Calculated properties

Within SevenNet-0 (machine-learned potential), monoclinic VNiO4 (P2/c) (-2.25% [010] uniaxial strain) is found to have an atomic volume of 10.3 Å³/atom.
Within WC, tetragonal PbB2Se4 (I422) is found to have an atomic volume of 21.8 Å³/atom.
Within r²SCAN, rhombohedral Y3AsO6 (R-3) is found to have an atomic volume of 14.3 Å³/atom.
Within SevenNet-l3i5 (machine-learned potential), TaCr2Mo8 (C2/m) is found to have an atomic volume of 15.4 Å³/atom.
Within GGA-PBEsol, NbSnAs (P4/nmm) is found to have an atomic volume of 19.5 Å³/atom.
rhombohedral Ga2Cd2O5 (R3m) was studied in MACE-MPA-0 (machine-learned potential), where its atomic volume equals 13.1 Å³/atom.
Measurements on LaAlO3 (Pm-3m) find a volume of 11.11 Å³/atom (diffraction). LaAlO3 (Imma) was studied in GGA-PBEsol, where its atomic volume equals 10.8 Å³/atom.
Experimentally, LaSb (Fm-3m) has a volume of 34.17 Å³/atom (diffraction). CsCl-type lanthanum antimonide (Pm-3m) was studied in MS-PBEl, where its atomic volume equals 30.8 Å³/atom.